formula; space group; system; method; result; lab value
Ta4Pt; I4/m; -; HSE12s; cell volume per atom 17.4 Å3/atom; -
tetragonal Ca-Pd-Ga-Pb compound CaPdGa2Pb; I4mm; -; HSE03; D(E) averaged from about 0.2 eV below to about 0.2 eV above E_F 0.256 states/eV per atom; -
Ir2SbAsSe2; P21; -0.75% uniaxial strain along [001]; DFT-PBEsol; "frequency of the lowest Γ-point optical mode (negative values denote imaginary frequencies) 105.3 cm⁻¹; mean clamped-ion dielectric constant 17.92; directionally averaged long-wavelength refractive index 4.234"; -
orthorhombic magnesium tin oxide (MgSn3O4); Pmm2; -; rVV10; "hole conductivity effective mass (directional harmonic mean) 0.803 m0; Voigt–Reuss–Hill shear modulus 18.98 GPa; Young's modulus E in the Hill approximation 47.64 GPa; Hill-averaged Poisson ratio 0.255"; -
tetragonal Ti-Pd-Zn compound TiPd5Zn; P4/mmm; -; SG4; D(E) averaged from about 0.2 eV below to about 0.2 eV above E_F 0.749 states/eV per atom; -
rhombohedral Cd2Mg3S3Se2; R3m; -; DFT-PBEsol; bulk modulus K 54 GPa; -
trigonal iridium aluminum germanide (Ir2Al2Ge); P-3m1; -; MACE-MPA-0 (machine-learned potential); frequency of the lowest Γ-point optical mode (negative values denote imaginary frequencies) 96.62 cm⁻¹; -
zinc-blende BP; F-43m; -0.8% uniaxial strain along [001]; GFN1-xTB (tight binding); computed minimum direct band gap 3.081 eV; BP (F-43m): smallest direct gap 4.25 eV (film, photo- and electroreflectance)
monoclinic Ba5SrO2S4; C2/m; -; DFT-PBEsol; E_f -2.25 eV/atom; -
monoclinic sodium titanium chromium telluride (Na2TiCrTe4); P2/m; -; WC; net magnetic moment μ 0.50 μB per atom; -
tetragonal Rh-Zn-Ag-Ga compound Rh6ZnAgGa4; I4/mmm; -; hybrid DFT (HSE06); "D(E) averaged from about 0.4 eV below to about 0.4 eV above E_F 0.250 states/eV per atom; mixing energy relative to Rh3ZnGa2 and Rh3AgGa2 in the P4/mmm structure 18.13 meV per atom"; -
MoCuAl2; P4/mmm; -; OFR2; cell volume per atom 13.8 Å3/atom; -
tetragonal lead tantalum oxide (Pb2TaO4); I4/mmm; pressurized to 2 GPa; DFT (r2SCAN); D(E) averaged from about 0.2 eV below to about 0.2 eV above E_F 0.383 states/eV per atom; -
tetragonal Nb-Ni compound NbNi2; I4/mmm; -; DFT (r2SCAN); "D(E) averaged from about 0.2 eV below to about 0.2 eV above E_F 0.504 states/eV per atom; average Fermi velocity 3.797 10⁵ m/s"; -
cubic Sc-Ag-Cu-Zn compound ScAgCuZn; F-43m; -; hybrid DFT (HSE06); E_f -0.22 eV/atom; -
CaC2-type lanthanum dicarbide; -; -; HISS; "D(E) averaged from about 0.2 eV below to about 0.2 eV above E_F 0.262 states/eV per atom; average Fermi velocity 9.358 10⁵ m/s"; -